{"formula": "Nb5In2Sn", "sg": "I4/mmm", "xc": "r2SCAN", "volume [Å³ per atom]": 19.1}
{"formula": "Ruddlesden–Popper K3Cd2F7", "xc": "r2SCAN", "volume [Å³ per atom]": 17.7}
{"formula": "CsCl-type MnPd", "case": "(111) in-plane biaxial strain of -1%", "xc": "MS1", "remark": "not the ground state", "volume [Å³ per atom]": 14.6, "expt.": "unstrained MnPd (Pm-3m): volume 15.63 Å³/atom (diffraction)"}
{"formula": "RhPdO2", "sg": "R-3m", "case": "[0001] axis strained uniaxially by -0.8%", "xc": "r2SCAN", "volume [Å³ per atom]": 12.1}
{"formula": "ordered Ta0.5Nb0.5S2", "sg": "Pm", "xc": "r2SCAN+D3(BJ)", "volume [Å³ per atom]": 19.4}
{"formula": "18R-SnSe2", "xc": "rev-vdW-DF2", "volume [Å³ per atom]": 26.2, "expt.": "SnSe2 (P-3m1): volume 25.64 Å³/atom (diffraction)"}
{"formula": "TiCoGe", "sg": "P-62m", "xc": "r2SCAN", "remark": "doubtful: it relaxed to a cell whose proportions differ from the given one's by over 8%", "volume [Å³ per atom]": 13.8}
{"formula": "K2MgCl2I2", "sg": "I4/mmm", "case": "at 1.5 GPa", "xc": "MACE-MPA-0 (machine-learned potential)", "volume [Å³ per atom]": 31.1}
{"formula": "Nb8Au", "sg": "I4/mmm", "case": "(001) in-plane biaxial strain of +2%", "xc": "r2SCAN", "volume [Å³ per atom]": 18.3}
{"formula": "SnGe2C4Si", "sg": "Ama2", "xc": "r2SCAN", "volume [Å³ per atom]": 12.5}
{"formula": "BaAgCuSe2", "sg": "Cmme", "xc": "LDA", "volume [Å³ per atom]": 22.7}
{"formula": "Zr2GaB", "sg": "R-3m", "xc": "PBEsol+SOC", "volume [Å³ per atom]": 17.2}
{"formula": "cubic Ag3PO4", "case": "(001) in-plane biaxial strain of +0.75%", "xc": "MACE-MPA-0+D3(BJ) (machine-learned potential)", "volume [Å³ per atom]": 14.0, "expt.": "unstrained Ag3PO4 (P-43n): volume 13.68 Å³/atom (diffraction)"}
{"formula": "CaCuO2", "sg": "Cmmm", "case": "(010) in-plane biaxial strain of +1.5%", "xc": "r2SCAN+D3(BJ)", "volume [Å³ per atom]": 11.8}
{"formula": "PdAuIn2", "sg": "P-3m1", "xc": "LDA", "volume [Å³ per atom]": 20.2}
{"formula": "B2 AgSc", "case": "(001) in-plane biaxial strain of +1%", "xc": "PBEsol", "volume [Å³ per atom]": 19.5, "expt.": "unstrained AgSc (Pm-3m): volume 19.86 Å³/atom (diffraction)"}
{"formula": "C3H8ClNO4", "sg": "P21/c", "case": "at 3 GPa", "xc": "SevenNet-l3i5+D3(BJ) (machine-learned potential)", "volume [Å³ per atom]": 7.9, "expt.": "C3H8ClNO4 (P21/c) at ambient pressure: volume 9.71 Å³/atom (293 K, diffraction)"}
{"formula": "LaY3Zn3Ga", "sg": "R3m", "case": "R3m configuration, 25% heteroatomic pairs", "xc": "r2SCAN", "volume [Å³ per atom]": 23.7}
{"formula": "Nb10Cr", "sg": "C2/m", "xc": "r2SCAN", "volume [Å³ per atom]": 17.4}
{"formula": "NpOSe", "sg": "P4/nmm", "xc": "PBEsol", "volume [Å³ per atom]": 16.6, "expt.": "volume 17.31 Å³/atom (100 K, diffraction)"}
{"formula": "Cs2La2Bi2S", "sg": "I4/mmm", "xc": "PBEsol", "volume [Å³ per atom]": 42.2}
{"formula": "Zr2HgAl", "sg": "P4/mmm", "xc": "PBEsol", "volume [Å³ per atom]": 19.6}
{"formula": "V2MoS8", "sg": "Cmm2", "xc": "r2SCAN", "volume [Å³ per atom]": 27.3}
{"formula": "BaCaRh2O8", "sg": "C2", "xc": "PBEsol", "volume [Å³ per atom]": 15.0}